First-principles data

Within r2SCAN+D3(BJ), C<sub>14</sub>H<sub>8</sub>N<sub>2</sub> [No. 4] (under 3 GPa pressure) (remark: doubtful: this method may have relaxed the cell to another structure than the given one) is found to have a c of 10.78 Å and a mass density of 1.615 g/cm³. Experiment gives C14H8N2 (P21) a = 3.78, b = 11.368, c = 12.089 Å (single crystal, 173 K, single-crystal diffraction, on the paper's own axes).

C<sub>4</sub>H<sub>5</sub>BrN<sub>2</sub>O [No. 2] was studied in r2SCAN+D3(BJ) (remark: doubtful: two programs disagree under rVV10), where its c equals 7.295 Å.

Within HSE06+D3, C<sub>8</sub>H<sub>10</sub> [No. 61] (biaxially strained by -1.5% in the (100) plane) (remark: doubtful: two programs disagree under rVV10) is found to have a c of 6.861 Å. In experiments on C8H10 (Pbca), a = 5.953, b = 16.743, c = 7.059 Å (150 K, diffraction, on the paper's own axes).

BaMnAs [P4/nmm] (at 4.5 GPa) was studied in PBEsol (remark: doubtful), where its c equals 8.350 Å.

C<sub>8</sub>H<sub>20</sub>AsLiO<sub>4</sub> [No. 15] was studied in r2SCAN+D3(BJ), where its c equals 11.89 Å, its mass density equals 1.434 g/cm³, its mean distance to the closest neighbouring atom equals 1.209 Å, its conventional unit cell angle β equals 96.19 degrees, its distance from carbon to the closest atom in its first coordination shell equals 1.087 Å and its maximum first-shell C–neighbour separation r<sub>max</sub> equals 1.100 Å.

Within r2SCAN+D3(BJ), HfH2Se2 [C2/m] (remark: doubtful) is found to have a c of 8.637 Å.

In<sub>2</sub>YRbBr<sub>6</sub> [No. 146] (biaxially strained by +0.8% in the (10-10) plane) was studied in HSE06, where its c equals 21.29 Å, its mass density equals 3.558 g/cm³, its mean distance to the closest neighbouring atom equals 2.953 Å, its distance from indium to the closest atom in its first coordination shell equals 3.231 Å and its maximum first-shell In–neighbour separation r<sub>max</sub> equals 3.523 Å.

Within r²SCAN, InPd<sub>2</sub>Zr<sub>2</sub>P [No. 122] (biaxially strained by +1.5% in the (100) plane) is found to have a c of 12.70 Å, a mass density of 7.441 g/cm³, a mean distance to the closest neighbouring atom of 2.661 Å, a distance from palladium to the closest atom in its first coordination shell of 2.626 Å, a maximum first-shell Pd–neighbour separation r<sub>max</sub> of 2.774 Å and a (100) out-of-plane strain of -1.589 %.